First-principles data

At the GGA-PBEsol level, cubic perovskite lead hafnate shows an incompressibility of 181 GPa. Measurements on PbHfO3 (orthorhombic perovskite, Pbam) find a bulk modulus of 142 GPa.
According to PET-OMat-S (machine-learned potential), Zn6Se5Te (P3m1) has an incompressibility of 53 GPa.
At the PET-OMat-S+D3(BJ) (machine-learned potential) level, GaIn5P6 (P3m1) shows an incompressibility of 67 GPa.
According to LDA, ZrSiTe (zirconium silicon telluride) (P4/nmm) (remark: doubtful: it relaxed to a cell whose proportions differ from the given one's by over 8%) has an incompressibility of 67 GPa. When it is measured, the bulk modulus is 40.9 GPa (single crystal, high-pressure single-crystal X-ray diffraction).
At the PET-OMat-S (machine-learned potential) level, Co5Fe6Ni (Cmmm) shows an incompressibility of 171 GPa.
According to MACE-MPA-0 (machine-learned potential), FeNi2Re (Pmmm) (remark: not the ground state) has an incompressibility of 222 GPa.
According to SevenNet-l3i5 (machine-learned potential), C2Lu2O7 (C2/m) (remark: doubtful: the cell is unstable against strain in DFT) has an incompressibility of 187 GPa.
At the SevenNet-0 (machine-learned potential) level, Zr2NO (R-3m) shows an incompressibility of 203 GPa.
According to MACE-MPA-0 (machine-learned potential), YAlInN3 (P3m1) has an incompressibility of 166 GPa.
According to MACE-MPA-0 (machine-learned potential), CdHf4O10Zn (Amm2) has an incompressibility of 135 GPa.
According to GFN1-xTB (tight binding), PbSi9 (I-4m2) has an incompressibility of 73 GPa.
According to PET-MAD-S 1.6 (machine-learned potential), Al6N5P (P3m1) has an incompressibility of 163 GPa.
According to EAM (force field), FeNi5Pt2 (P4/mmm) has an incompressibility of 202 GPa.
According to GGA-PBEsol, K4P2Pb (R-3m) has an incompressibility of 16 GPa.
According to GGA-PBEsol, ordered Mg0.2Hg0.8S (I-4m2) has an incompressibility of 59 GPa.
According to r²SCAN, orthorhombic vanadium pentoxide (Pmmn) has an incompressibility of 66 GPa. Experiment gives it a bulk modulus of 50 GPa.
At the GGA-PBEsol level, AlN2Y (P3m1) shows an incompressibility of 140 GPa.
At the MACE-MPA-0 (machine-learned potential) level, MoSi4C5 (P3m1) shows an incompressibility of 195 GPa.
According to PET-MAD-S 1.6 (machine-learned potential), Ag2CdSe4Si (I-4) has an incompressibility of 51 GPa.
According to r²SCAN, L12 Ag3In has an incompressibility of 91 GPa.
At the PET-OMat-S (machine-learned potential) level, ordered Sn0.5Ge0.25Si0.25 (Cm) shows an incompressibility of 49 GPa.
According to GGA-PBEsol, O3TiY (Pm-3m) has an incompressibility of 205 GPa. As measured, O3TiY (GdFeO3-type perovskite, Pnma) has a bulk modulus of 163 GPa (isothermal, from high-pressure compression).
At the PET-OMat-S (machine-learned potential) level, IrPtSi2 (Pm) shows an incompressibility of 197 GPa.
At the SevenNet-l3i5 (machine-learned potential) level, Ca3TiCAs2 (P-6m2) (remark: doubtful: it relaxed to a cell whose proportions differ from the given one's by over 8%) shows an incompressibility of 65 GPa.
According to MACE-MPA-0 (machine-learned potential), BiGaO3 (C2/m) has an incompressibility of 100 GPa.
According to r²SCAN, Br6Cs2InSc (Fm-3m) has an incompressibility of 18 GPa.
At the MACE-MPA-0 (machine-learned potential) level, CCuNSe (R3m) shows an incompressibility of 46 GPa.
At the PET-OMat-S (machine-learned potential) level, Hf2TiCN2 (Imm2) shows an incompressibility of 245 GPa.
At the PW91 level, B1 niobium carbide shows an incompressibility of 301 GPa. Experimentally, NbC (Fm-3m) has a bulk modulus of 307 GPa (initial value from lattice parameter compression, shock-based marker pressure scale, high-pressure X-ray diffraction).
At the MACE-MPA-0 (machine-learned potential) level, ordered Si0.5Ge0.5 (P63mc) (using the SiSn cell parameters) shows an incompressibility of 26 GPa.
At the GGA-PBEsol level, Ni2Si2Y (I4/mmm) shows an incompressibility of 149 GPa.
According to r²SCAN, B2 GaNi has an incompressibility of 175 GPa.